DFT results

Within r2SCAN+U, BaMnO<sub>2</sub> (barium manganese oxide) (space group P2<sub>1</sub>/c) is found to have a maximum magnetic moment on an individual atom of 3.87 μ_B, a magnetization of 0.00 T and a ferromagnetic stabilization energy relative to the lowest competing magnetic order of -144 meV per magnetic atom.
Within r2SCAN, CaBeC (calcium beryllium carbide) (space group P4<sub>2</sub>/mmc) is found to have a net magnetization of 0.0 μB/atom.
BiSeI (space group Pnma) was studied in r2SCAN+D3, where its volume equals 33 Å³/atom. In experiments on it, the volume is 32.34 Å³/atom (293 K, diffraction).
Ti<sub>2</sub>TaTe<sub>6</sub> (titanium tantalum telluride) (space group P-31m) was studied in r2SCAN+rVV10, where its calculated density equals 7.01 g/cm³, its E<sub>hull</sub> (compound itself excluded from the hull) equals 12 meV/atom, its E<sub>coh</sub> per atom equals 4.37 eV/atom and its DOS at the Fermi level equals 0.53 per eV per atom.
LiFe<sub>2</sub>OF<sub>5</sub> (space group Cm) was studied in PBE+U, where its maximum magnetic moment on an individual atom equals 3.73 μ_B, its magnetization equals 0.00 T and its ferromagnetic stabilization energy relative to the lowest competing magnetic order equals -251 meV per magnetic atom.
Within r2SCAN, intermetallic ThPb (space group P6<sub>3</sub>22) is found to have a volume of 32 Å³/atom. In the lab, ThPb (I41/amd) shows a volume of 29.15 Å³/atom (diffraction).
LiAlH4 (space group P-42c) was studied in r2SCAN, where its B<sub>0</sub> equals 6 GPa.
Within r2SCAN+rVV10, Cd3As2 (space group Pn-3m) is found to have a ΔH<sub>f</sub> of 0.0 eV/atom. Experimentally, Cd3As2 (I41/acd) has a formation enthalpy of -41.84 kJ/mol (298.15 K).
RuVO<sub>5</sub> (ruthenium vanadium oxide) (space group P4/n) was studied in r2SCAN+U, where its net magnetization equals 0.0 μB/atom.
Heusler Co<sub>2</sub>TiGa was studied in PBE, where its calculated density equals 7.88 g/cm³, its E<sub>hull</sub> (compound itself excluded from the hull) equals -136 meV/atom, its E<sub>coh</sub> per atom equals 5.00 eV/atom and its DOS at the Fermi level equals 0.37 per eV per atom.
Within r2SCAN, Zr<sub>2</sub>PtAs<sub>2</sub> (zirconium platinum arsenide) (space group P6<sub>3</sub>/mmc) is found to have a ΔH<sub>f</sub> of -1.1 eV/atom.
SrCuScSe<sub>3</sub> (strontium copper scandium selenide) (space group Cmcm) was studied in r2SCAN, where its calculated density equals 5.27 g/cm³, its E<sub>hull</sub> (compound itself excluded from the hull) equals -28 meV/atom and its E<sub>coh</sub> per atom equals 4.58 eV/atom.